crystal & space group & case & measured & functional & remark & result \\
\hline
tetragonal GaTlSb2 & #123 & - & - & PET-OMat-S (machine-learned potential) & doubtful: it relaxed to a cell whose proportions differ from the given one's by over 8%; without LO-TO splitting & maximum zone-center phonon frequency (no LO-TO splitting) 90 1/cm \\
orthorhombic ordered Mg0.4Cd0.2Zn0.4Te & #44 & ε_biax = +1.5% in the (010) plane & - & GGA-PBEsol & - & computed minimum direct band gap 1.191 eV \\
cubic lanthanum titanium trioxide & #221 & - & - & GGA-PBEsol & - & density of electronic states g(E) within roughly 0.2 eV on either side of the Fermi level 0.416 states/eV per atom \\
iron pyrite (FeS2) & - & - & highest zone-centre phonon 430 cm⁻¹ (pyrite, cubic, single crystal, 300 K, micro-Raman) & MACE-MPA-0 (machine-learned potential) & without LO-TO splitting & maximum zone-center phonon frequency (no LO-TO splitting) 387 1/cm \\
MgCdZn2O4 & C2 & Amm2 order & - & GGA-PBE & doubtful: it relaxed to a cell whose proportions differ from the given one's by over 8% & atomic volume 14.0 A^3/atom \\
trigonal Mn2PBr & #156 & - & - & revTPSS & - & average Fermi velocity 1.847 10⁵ m/s; largest atomic spin magnetic moment 3.630 μ_B \\
trigonal GaY2LaO6 & #156 & - & - & HSEsol & - & computed minimum direct band gap 3.422 eV \\
trigonal Zn2MgCd3O6 & #157 & - & - & r²SCAN & - & atomic volume 13.9 A^3/atom \\